Calculated properties

Compound	Symmetry	System	Theory	Remark	Result	lab value
ordered NiGe<sub>0.25</sub>Si<sub>0.75</sub>	R3, rhombohedral	-	GGA-PBE	-	lattice constant a 6.434 Å; lattice constant c 8.014 Å; density 6.790 g/cm³; mean distance to the nearest neighbour 2.384 Å; shortest distance from Ge to its first shell of neighbours 2.452 Å; longest distance from Ge to its first shell of neighbours 2.500 Å	-
ilmenite-type ZnSnO<sub>3</sub>	R-3, rhombohedral	(0001) biaxial strain, ε<sub>∥</sub> = +1.5%, ε<sub>⊥</sub> = 0	GGA-PBEsol	-	energy relative to the unstrained cell 6.460 meV/atom; mean in-plane stress, positive in tension 6.224 GPa	-
SnMgS<sub>2</sub>	I4mm, tetragonal	-	PBE+D3(BJ)	-	static dielectric constant 74.4	-
NiSi	Pmmn, orthorhombic	ε_[010] = +0.5%, uniaxial	PET-OMat-S (machine-learned potential)	-	volume 11.6 Å³/atom	unstrained NiSi (Pnma): volume = 12.10 Å³/atom (diffraction)
InCuSc<sub>2</sub>O<sub>4</sub>	P-6m2, hexagonal	at the lattice parameters of InCuGa<sub>2</sub>O<sub>4</sub>	GGA-PBE	-	bulk modulus 195 GPa	-
W<sub>4</sub>FeNiB<sub>4</sub>	C2/m, monoclinic	(100) biaxial strain, ε<sub>∥</sub> = +3%, ε<sub>⊥</sub> = 0	GGA-PBE	-	density of states within about 0.2 eV of the Fermi level 0.417 states/eV per atom	-
hydrophilite (CaCl<sub>2</sub>)	-	under biaxial strain of -2% in the (100) plane	MACE-MPA-0 (machine-learned potential)	doubtful	energy relative to the unstrained cell 1.917 meV/atom; mean in-plane stress, positive in tension -0.531 GPa	-
VFe	Pm-3m	-	PET-OMat-S (machine-learned potential)	-	bulk modulus 207 GPa	bulk modulus = 176 GPa (ultrasonic pulse-echo)
Li<sub>2</sub>RhScO<sub>4</sub>	P-3m1, trigonal	-	optB88-vdW	-	volume 12.3 Å³/atom	-
ordered CdS<sub>0.25</sub>Se<sub>0.25</sub>Te<sub>0.5</sub>	Pm, monoclinic	1.5 GPa	HSE	-	computed smallest direct gap 1.028 eV	-
PbSnO<sub>2</sub>	P4/nmm, tetragonal	under biaxial strain of +0.8% in the (001) plane	PBE+D3(BJ)	-	volume 19.1 Å³/atom	-
rutile HfO<sub>2</sub>	-	-	GGA-PBE	-	density 9.041 g/cm³; mean distance to the nearest neighbour 2.106 Å; lattice constant a 4.885 Å; lattice constant c 3.241 Å; mean distance from the Hf site to its 6 nearest neighbours 2.107 Å	HfO2 (phase not stated): density = 10.2 g/cm³
β-InSe	P6<sub>3</sub>/mmc, hexagonal	(0001) biaxial strain, ε<sub>∥</sub> = +1.5%, ε<sub>⊥</sub> = 0	MACE-MPA-0+D3(BJ) (machine-learned potential)	without LO-TO splitting	highest zone-center phonon 215 cm-1	unstrained InSe (P63/mmc): highest zone-centre phonon = 227 cm⁻¹ (micro-Raman at room temperature)
zinc-blende ZnTe	-	under biaxial strain of -1% in the (110) plane	PBEsol+D3(BJ)	-	energy relative to the unstrained cell 2.019 meV/atom; mean in-plane stress, positive in tension -1.045 GPa	-
wurtzite ZnSe	P6<sub>3</sub>mc, hexagonal	under biaxial strain of +2% in the (0001) plane	HSE06@PBE	-	computed band gap 2.29 eV	unstrained ZnSe (wurtzite, P63mc): band gap = 2.8 eV
MoVS4	P-6m2	+0.5% biaxial strain in the (0001) plane	PBE+D3(BJ)	-	density of states within about 0.2 eV of the Fermi level 0.298 states/eV per atom; spin polarisation near the Fermi level -41.63 %; largest spin moment on one atom 0.695 μB	-